Calculated properties

wurtzite indium monophosphide, Au on the In site, 1 in every 18 substituted | DFT-PBEsol | calculated width of the largest electronic gap close to E_F: 0.371 eV | calculated gap between the highest occupied and lowest unoccupied levels: 0.000 eV; vs experimental value: InP (P63mc): band gap 1.42 eV (nanostructure, 300 K, photoluminescence)
Fr2NiCl6 (francium nickel chloride) in Fm-3m | r²SCAN+rVV10 | E_f: -1.49 eV/atom
intermetallic Mg4PdAu2, thin film exposing the (0001) face, ~15 Å thick, indexed on the ordered crystal's axes, outermost Mg replaced by Al | rMS-RPBEl | near-Fermi-level density of states (DOS, window half-width ≈ 0.2 eV): 0.302 states/eV per atom
intermetallic Ru2Al3 in I4/mmm | PET-MAD-S 1.6 (machine-learned potential) | mean atomic volume: 13.6 A^3/atom
intermetallic Ti4FeNi in Cmmm | PET-OMat-S (machine-learned potential) | VRH shear modulus G: 58.01 GPa | isotropic Young's modulus in the Voigt–Reuss–Hill (VRH) scheme: 152.8 GPa | Poisson's ratio from the Hill-averaged bulk and shear moduli: 0.317 | polycrystalline longitudinal elastic wave velocity v_l: 6.058 km/s | v_t (polycrystal): 3.138 km/s | Debye characteristic temperature from elastic data: 430.1 K
intermetallic WRh in P4/mmm, (110) surface plane, 5.8 Å slab | WC | calculated band gap: 0.00 eV; vs experimental value: bulk WRh (phase not stated): band gap 0 eV (a metal, no gap)
intermetallic Ni4Pd2InSn in Amm2 | OFR2 | near-Fermi-level density of states (DOS, window half-width ≈ 0.4 eV): 1.033 states/eV per atom
ordered W0.2Mo0.8Ge2 in Fmmm, Bi on the Ge site (next to 5 Ge, 2 Mo and 3 W), 1 in every 30 substituted | rev-vdW-DF2 | near-Fermi-level density of states (DOS, window half-width ≈ 0.4 eV): 0.268 states/eV per atom
InGa6P2As5 in Cm, neutral As vacancy (site 4 of 5), 42-atom cell, chemical potentials of the pure elements | hybrid DFT (HSE06) (remark: doubtful: it includes the strain energy of another functional's geometry) | defect formation energy: 3.98 eV
Mo12SnPb3 in Fm-3 | PET-OMat-S (machine-learned potential) | E_f: 0.37 eV/atom
intermetallic BaCaZn, thin film exposing the (110) face, thickness t ≈ 11 Å | optPBE-vdW | calculated band gap: 0.00 eV
Ca2WO5 in C2 | SevenNet-0 (machine-learned potential) (remark: doubtful: it relaxed to a cell whose proportions differ from the given one's by over 8%) | VRH shear modulus G: 28.22 GPa | isotropic Young's modulus in the Voigt–Reuss–Hill (VRH) scheme: 76.40 GPa | Poisson's ratio from the Hill-averaged bulk and shear moduli: 0.354 | polycrystalline longitudinal elastic wave velocity v_l: 5.210 km/s | v_t (polycrystal): 2.479 km/s | Debye characteristic temperature from elastic data: 332.6 K
Y6NiBr10 (yttrium nickel bromide) in P-1, (001) surface plane, 8.3 Å slab | PBEsol+U | calculated smallest valence-to-conduction band gap at the same k-point: 0.623 eV
Ca2Mg3Ir in P63/mmc, (10-10) surface, 5.1 Å film | DFT (r2SCAN) | work function φ: 2.78 eV
Ag2CuInS4 (silver copper indium sulfide) in I-4 | hybrid DFT (HSE06) (remark: doubtful: it includes the strain energy of another functional's geometry) | E_f: -0.20 eV/atom
H6Cu3ZnO6Cl2 in P-3m1, Cr on the Cu site, 1 in every 6 substituted | DFT (r2SCAN) | calculated width of the largest electronic gap close to E_F: 1.051 eV | calculated gap between the highest occupied and lowest unoccupied levels: 0.000 eV
KSnH (potassium tin hydride) in P2_1/m, (010) surface plane, 13.7 Å slab | sX-LDA | calculated band gap: 0.39 eV
intermetallic Au2Sn3 in R-3c, Pt on the Au site, 1 in every 12 substituted | r²SCAN+D3(BJ)-ATM | substitution energy: -0.99 eV
Sr6AlSb2 (strontium aluminum antimonide) in P-62m, (10-10) surface plane, 7.5 Å slab | DFT (r2SCAN) | near-Fermi-level density of states (DOS, window half-width ≈ 0.2 eV): 0.475 states/eV per atom
intermetallic NbW2Mo in Fm-3m, (110) surface plane, 6.7 Å slab | DFT (r2SCAN) | mean nearest-neighbour distance: 2.701 angstrom | separation of the film's two opposite outermost atomic planes: 4.616 angstrom | min. internuclear distance: 2.672 angstrom
BaRh2Ge2 (barium rhodium germanide) in I4/mmm, (101) surface plane, 11.8 Å slab | r²SCAN+SOC | surface formation energy: 1.27 J/m²
intermetallic CoCu3Ni in Cm | HSE12s (remark: doubtful: it relaxed to a cell whose proportions differ from the given one's by over 8%) | near-Fermi-level density of states (DOS, window half-width ≈ 0.4 eV): 0.262 states/eV per atom | spin polarization around the Fermi energy: -11.57 % | maximum spin magnetic moment on a single atom: 2.054 μB | alloy formation enthalpy from the I4/m parent compounds Co4Ni and Cu4Ni: -130.4 meV/atom
B-type scandium sesquioxide, Ti on the Sc site (site 2 of 3), 1 in every 18 substituted | DD-PBE0 | calculated width of the largest electronic gap close to E_F: 2.776 eV | calculated gap between the highest occupied and lowest unoccupied levels: 2.764 eV | total magnetization of the cell: 1 μB | maximum spin magnetic moment on a single atom: 0.730 μB; vs experimental value: undoped Sc2O3 (Ia-3): optical gap 5.65 eV (polycrystal, Tauc analysis of the UV absorption edge)
intermetallic PdAg5 in Cmmm | DFT-PBEsol | mean atomic volume: 16.2 A^3/atom